Computed values

Sr3HfZr2O9 (space group P4/mmm); SevenNet-0 (machine-learned potential); V/N: 14.6 A^3/atom
MnB2 (space group P6/mmm); r2SCAN (remark: not the ground state; doubtful); V/N: 8.0 A^3/atom; vs expt.: volume = 7.92 Å³/atom (diffraction)
Ge2SbGaS5 (space group P3m1); rev-vdW-DF2; V/N: 20.7 A^3/atom
In2AlNAs2 (space group P3m1), at 4.5 GPa; PET-OMat-S (machine-learned potential); V/N: 21.1 A^3/atom
Ge5Sn3 (space group P3m1), -2% biaxial strain in the (11-20) plane; PET-OMat-S (machine-learned potential); V/N: 27.8 A^3/atom
N5Ti4Zr (space group No. 71); PBEsol; V/N: 9.9 A^3/atom
AsNb3P2 (space group No. 8), 50% unlike-species pairs, Cm ordering; PBEsol; V/N: 16.1 A^3/atom
O4SiTi (space group No. 216); PBEsol; V/N: 20.6 A^3/atom